Computed values

Im-3m Na(110) on P6/mmm NbAu2(10-10) by r2SCAN+rVV10 → d_min (film–substrate) 2.78 Å, contact potential difference -2.55 eV
film of orthorhombic Pb2OClF (001) on tetragonal CuGaSe2 (101) by r2SCAN+rVV10 → ideal work of separation (W_sep) 0.825 J/m², d_min (film–substrate) 1.88 Å, interface dipole Δ -0.224 eV
CdSb-type ZnAs by r2SCAN meta-GGA → computed Eg 0.62 eV [expt.: band gap = 0.9 eV (diffuse reflectance)]
Fe8Co2Ga (C2/m), (40-3) surface by r2SCAN meta-GGA → surface energy σ 2.41 J/m²
film of fcc Al (110) on cubic GaP (110) by r2SCAN+rVV10 (remark: this method failed a lab check: work of separation) → ideal work of separation (W_sep) 1.24 J/m²
film of cubic CaO (100) on TiO2 (112) [I41/amd] by r2SCAN+rVV10 → ideal work of separation (W_sep) 0.387 J/m², d_min (film–substrate) 2.54 Å, interface dipole Δ -0.891 eV
film of tetragonal Cu2ZnGeS4 (001) on α-B6O (01-12) by r2SCAN+rVV10 → ideal work of separation (W_sep) 2.09 J/m², d_min (film–substrate) 1.87 Å, interface dipole Δ -0.0988 eV
film of cubic NaBr (110) on tetragonal Nd2O2Te (103) by r2SCAN+rVV10 → ideal work of separation (W_sep) 0.604 J/m², d_min (film–substrate) 2.32 Å, interface dipole Δ -0.442 eV
film of rhombohedral SrSn2As2 (0001) on rhombohedral Sb2Te3 (0001) by r2SCAN+rVV10 → d_min (film–substrate) 3.44 Å, interface dipole Δ -0.481 eV
trigonal CaCd2P2 (0001) on top of hexagonal CdSe (10-10) by r2SCAN+rVV10 with HSE06 band edges → barrier height for holes going from the film to the substrate 0.683 eV, barrier height for electrons going from the substrate to the film 0.844 eV
Mg2AsN3 (Cmc21, No. 36) by r2SCAN meta-GGA → G-modulus 77 GPa, Young's modulus E 196 GPa
film of orthorhombic PbZrO3 (001) on orthorhombic Sr2In2O5 (100) by r2SCAN+rVV10 → d_min (film–substrate) 1.96 Å